Computed values

r2SCAN run on monoclinic CuVO3 [C2/c] finished: mean atomic volume = 13.1 Å³/atom
r2SCAN run on rhombohedral MgSb2Te4 [R-3m] finished: mean atomic volume = 32.2 Å³/atom
r2SCAN+rVV10 run on tetragonal Mg23Zn8FeTe32 [P-42m] finished: mean atomic volume = 31.9 Å³/atom
r2SCAN run on tetragonal Ag2BeSnSe4 [I-4] finished: mean atomic volume = 24.5 Å³/atom
PBEsol run on orthorhombic BaRhSb2 [Cmcm] finished: mean atomic volume = 26.5 Å³/atom
r2SCAN run on monoclinic Au2AsP2 [C2/m] finished: mean atomic volume = 20.1 Å³/atom
r2SCAN+rVV10 run on double perovskite Ba2MgMoO6 finished: mean atomic volume = 13.1 Å³/atom
r2SCAN+rVV10 run on tetragonal ZnBeTe2 [I-42d] finished: mean atomic volume = 25.1 Å³/atom
r2SCAN run on Mn2CoSn [Imm2] finished: mean atomic volume = 15.1 Å³/atom
r2SCANh run on tetragonal Al2CS [I-42d] finished: mean atomic volume = 15.2 Å³/atom
r2SCAN+rVV10 run on tetragonal TaNi3 finished: mean atomic volume = 11.9 Å³/atom; vs experiment: volume 12.26 Å³/atom (diffraction)
r2SCAN run on monoclinic CrPd16Si15 [Cm] finished: mean atomic volume = 14.8 Å³/atom
PBEsol run on tetragonal Sr2Nb5O9 [P4/mmm] finished: mean atomic volume = 12.8 Å³/atom; vs experiment: volume 12.91 Å³/atom (293 K, diffraction)
r2SCAN run on Bi3Cd5O12 [P-62m] finished: mean atomic volume = 13.4 Å³/atom
r2SCAN run on orthorhombic HfZr23N12 [Pmm2] finished: mean atomic volume = 16.1 Å³/atom
r2SCAN+rVV10 run on orthorhombic LaPtAl4 [Cmcm] finished: mean atomic volume = 19.4 Å³/atom
r2SCAN+rVV10 run on cubic Ga4As3P [P-43m] finished: mean atomic volume = 21.9 Å³/atom
r2SCANh run on monoclinic LaCoN3 [C2/m] finished: mean atomic volume = 15.7 Å³/atom
r2SCAN run on tetragonal MnGe2 [I4/mcm] finished: mean atomic volume = 15.2 Å³/atom
r2SCAN+rVV10 run on rhombohedral TlHoS2 [R-3m] finished: mean atomic volume = 25.4 Å³/atom
r2SCAN+rVV10 run on monoclinic CaPbCl4 [C2/m] finished: mean atomic volume = 29.1 Å³/atom
r2SCAN run on AuScO2 [P63/mmc] finished: mean atomic volume = 13.9 Å³/atom
r2SCAN run on monoclinic CsVTe2 [C2/c] finished: mean atomic volume = 41.5 Å³/atom
r2SCAN run on Ba5OS4 [I4] finished: mean atomic volume = 31.0 Å³/atom